At the PET-OMAD-S (machine-learned potential) level, HfTaW4 (Cmmm) shows a bulk modulus of 222 GPa. According to DFT-PBEsol, Pb4CdS5 (R-3m) has a lowest optical phonon at the zone centre (negative if imaginary) of 35.07 cm⁻¹. At the DFT-r2SCAN level, KNaZnTe2 (I-4m2) shows a formation energy of -0.9 eV/atom. According to MS-PBEl, LaPt (P63/mmc) has a density of states within about 0.2 eV of the Fermi level of 0.547 states/eV per atom and a mean Fermi velocity of 5.626 10⁵ m/s. At the DFT-HSE06 level, Zn4AsPN6 (Cm) shows a calculated smallest direct gap of 4.021 eV. At the DFT-HSE06 level, Sn4Se5 (I4/m) shows a lowest optical phonon at the zone centre (negative if imaginary) of 36.40 cm⁻¹. According to DFT-PBEsol, Cs2SeI4 (I4/mmm) (remark: without LO-TO splitting) has a highest zone-center phonon of 152 cm-1. At the LC-ωPBE level, Ga6P2AsSb3 (P3m1) (uniaxial strain ∥ [0001]: +3.6%) shows a calculated band gap of 4.3 eV. At the DFT-PBEsol level, RbZn5 (P6/mmm) shows a density of states within about 0.2 eV of the Fermi level of 0.419 states/eV per atom, a Drude plasma energy (mean over directions) of 6.177 eV, a Drude plasma energy (in the basal plane) of 4.621 eV, a Drude plasma energy (along c) of 8.471 eV, a resistivity times mean free path, ρλ (mean over directions) of 11.21 10⁻¹⁶ Ω m² and a resistivity times mean free path, ρλ (in the basal plane) of 17.13 10⁻¹⁶ Ω m². According to DFT-PBEsol, Mn5Ru (Cmmm) (remark: doubtful) has a magnetic moment of 0.1 μB/atom. At the PET-OMAD-S (machine-learned potential) level, TiZnRhGa (I-4m2) (remark: doubtful: the cell is unstable against strain in DFT) shows an elastic constant C11 of 229.7 GPa, an elastic constant C12 of 77.20 GPa, an elastic constant C13 of 152.1 GPa, an elastic constant C33 of 164.8 GPa and an elastic constant C44 of 73.98 GPa. According to DFT-PBEsol, Na2InAsI6 (R3) has an elastic Debye temperature of 115.6 K. According to DFT-r2SCAN, RbYSnBr6 (P312) (remark: without LO-TO splitting) has a highest zone-center phonon of 193 cm-1. At the OFR2 level, L12 MnPt3 (Pm-3m) (+1% biaxial strain in the (111) plane) shows a volume of 15 Å³/atom. Experimentally, unstrained MnPt3 (Pm-3m) has a volume of 14.83 Å³/atom (diffraction). According to N12, AuAlS2 (P2/c) has a hole mass (harmonic mean over directions) of 0.381 m_e, a shear modulus (Hill average) of 38.01 GPa, a Young's modulus (Hill average) of 99.44 GPa, a Poisson's ratio (Hill average) of 0.308 and a longitudinal speed of sound in a polycrystal of 4.558 km/s. According to HISS, Zn3SnS4 (P4/mmm) has a calculated band gap of 0.0 eV. At the r²SCAN+D3(BJ) level, Sr2TeI2 (P-3m1) (-1% (0001) biaxial strain) shows a volume of 42 Å³/atom. At the DFT-PBEsol level, ordered Ba0.5Sr0.5Zn (P4/mmm) shows a lowest optical phonon at the zone centre (negative if imaginary) of 67.64 cm⁻¹, a resistivity from phonons at 300 K (in the basal plane) of 23.86 μΩ cm, a resistivity from phonons at 300 K (along c) of 36.97 μΩ cm, an electron-phonon coupling constant λ of 0.418 and an electrons' mean free path at 300 K of 6.210 nm. According to DD-RSH-CAM, HfSnS4 (P-3m1) (at the lattice parameters of HfTiS4) has a calculated smallest direct gap of 2.487 eV. At the DFT-r2SCAN level, Sc3HfTa2P6 (C2/m) shows a formation energy of -1.3 eV/atom. At the r²SCAN+SOC level, Sc4Au3In (R-3m) (at 3 GPa) shows a density of states within about 0.2 eV of the Fermi level of 0.646 states/eV per atom. According to evGW0@r²SCAN, ordered CdS0.25Se0.75 (Pm) (-1.6% (001) biaxial strain) has a calculated band gap of 1.5 eV. According to DFT-r2SCAN, Mg4Pt3AuGa2 (C2) has a density of states within about 0.4 eV of the Fermi level of 0.298 states/eV per atom. At the OFR2 level, NbZrS3Te (P3m1) (remark: doubtful: it includes the strain energy of another functional's geometry) shows a formation energy of -1.2 eV/atom. According to DFT-PBEsol, MgZnHgO3 (P2/m) ([001] axis strained by +2%, remaining dimensions unchanged) (remark: doubtful) has a mean electronic relative permittivity of 6.478 and a long-wavelength refractive index (mean over directions) of 2.545. According to DD-RSH-CAM, MgGa2GeN4 (I-42m) has a calculated smallest direct gap of 3.882 eV. According to LDA (VWN), B20 RuGe (P213) ([001] axis strained by -3%, remaining dimensions unchanged) (remark: doubtful: the gap is so narrow that the bands may be crossed or inverted) has a calculated smallest direct gap of 0.210 eV. In the lab, unstrained RuGe (B20 cubic, P213) shows a band gap of 0.15 eV (ceramic, electrical resistivity). At the DFT-r2SCAN level, Zr2Se (P-3m1) shows a density of 6.579 g/cm³, a mean distance to the nearest neighbour of 2.757 Å, a lattice constant a of 3.552 Å, a lattice constant c of 6.037 Å and a mean distance from the Se site to its 6 nearest neighbours of 2.757 Å. At the PET-OMAD-S+D3(BJ) (machine-learned potential) level, CuF3 (R-3c) (-2.4% biaxial strain in the (10-10) plane) shows a lowest optical phonon at the zone centre (negative if imaginary) of 125.9 cm⁻¹. At the PET-MAD-S 1.6 (machine-learned potential) level, Mg6Pd2Al (P-3m1) shows a formation energy of -0.3 eV/atom. According to DFT-r2SCAN, La2Rh (R-3m) (-1.6% (0001) biaxial strain) (remark: without LO-TO splitting) has a highest zone-center phonon of 129 cm-1. According to DFT-r2SCAN, CaFeCoSiP (Imm2) has a density of states within about 0.4 eV of the Fermi level of 0.431 states/eV per atom, a highest zone-centre vibration of the computed cell of 418.8 cm⁻¹ and an energy of mixing from CaCo2SiP and CaFe2SiP in the I4mm structure of -25.07 meV/atom.